Computed values

When orthorhombic HgZnSe2 (Pna21, orthorhombic) is calculated with HSE06, the calculated minimum direct energy gap is 1.07 eV, the calculated E_gap with SO coupling is 0.95 eV and the calculated min. direct gap (incl. SOC) is 0.95 eV. We ran HSE06 on tetragonal CdZnSe2 (P-4m2, tetragonal) and found that its calculated minimum direct energy gap is 1.84 eV, its calculated E_gap with SO coupling is 1.70 eV and its calculated min. direct gap (incl. SOC) is 1.70 eV. In experiments on CdZnSe2 (alloy, F-43m), the band gap is 2.1 eV (experimental value quoted from Adachi's 2009 compilation). When KBiS2 (R-3m) is calculated with HSE06, the calculated minimum direct energy gap is 2.46 eV, the calculated E_gap with SO coupling is 1.55 eV and the calculated min. direct gap (incl. SOC) is 1.85 eV. Experimentally, it has an optical gap of 1.55 eV (at room temperature, by diffuse reflectance, on a powder). Experimentally, KBiS2 (alloy, Fm-3m) has a band gap of 1.23 eV (diffuse reflectance). We ran r²SCAN+rVV10 on tetragonal Ba(O2)5 (P4/mcc, tetragonal) and found that its calculated minimum direct energy gap is 0.23 eV. When tetragonal Ca3Ni2V3O12 (I-42d, tetragonal) is calculated with HSE06, the calculated minimum direct energy gap is 1.99 eV. When tetragonal Cs3RbF4 (I4/mmm, tetragonal) is calculated with HSE06, the calculated minimum direct energy gap is 7.26 eV and the calculated E_gap with SO coupling is 7.16 eV. When Cu2CoSn3S8 (R-3m) is calculated with HSE06, the calculated minimum direct energy gap is 0.89 eV. When (C6H8N4)Cl2 (C2/m) is calculated with HSE06, the calculated minimum direct energy gap is 3.71 eV and the calculated E_gap with SO coupling is 3.64 eV. We ran r2SCAN on orthorhombic Rb2BaNpO5 (Immm, orthorhombic) and found that its calculated minimum direct energy gap is 2.04 eV and its calculated E_gap with SO coupling is 1.64 eV. When monoclinic ZnSiAsP (Cc, monoclinic) is calculated with GW (G0W0 from r²SCAN), the calculated minimum direct energy gap is 1.97 eV, the VBM quasiparticle weight Z is 0.78, the renormalisation factor Z at the conduction-band minimum is 0.80, the calculated E_gap with SO coupling is 1.95 eV and the calculated min. direct gap (incl. SOC) is 1.95 eV. We ran r²SCAN+rVV10 on rhombohedral K3Dy3US8 (R-3m, rhombohedral) (remark: 4f levels left out) and found that its calculated minimum direct energy gap is 0.97 eV. When tetragonal Ba5Sb2O2 (P4/mmm, tetragonal) is calculated with r²SCAN+rVV10, the calculated minimum direct energy gap is 0.59 eV and the calculated E_gap with SO coupling is 0.43 eV. We ran HSE06 on cubic Tl2MnVF6 (Fm-3m, cubic) and found that its calculated minimum direct energy gap is 2.22 eV and its calculated E_gap with SO coupling is 2.00 eV. When α-NiMoO4 is calculated with HSE06, the calculated minimum direct energy gap is 4.16 eV. When NiMoO4 (C2/m) is measured, the smallest direct gap is 2.99 eV (single crystal, 295 K, optical absorption). We ran HSE06 on orthorhombic Sr2MnInS5 (Cmc21, orthorhombic) and found that its calculated minimum direct energy gap is 0.62 eV. When monoclinic Mg3BiSb (P21/m, monoclinic) is calculated with HSE06, the calculated minimum direct energy gap is 0.83 eV, the calculated E_gap with SO coupling is 0.49 eV and the calculated min. direct gap (incl. SOC) is 0.49 eV.